Calculated properties

Q: What does DFT-PBEsol give for orthorhombic CaZn (Cmcm, orthorhombic)?
A: The mean atomic volume is 25.2 Å3/atom.

In experiments on Ba4OSb2 (I4/mmm), the volume is 33.55 Å³/atom (diffraction).
Q: What does DFT-r2SCAN give for anti-Ruddlesden-Popper Ba4OSb2?
A: The mean atomic volume is 36.5 Å3/atom.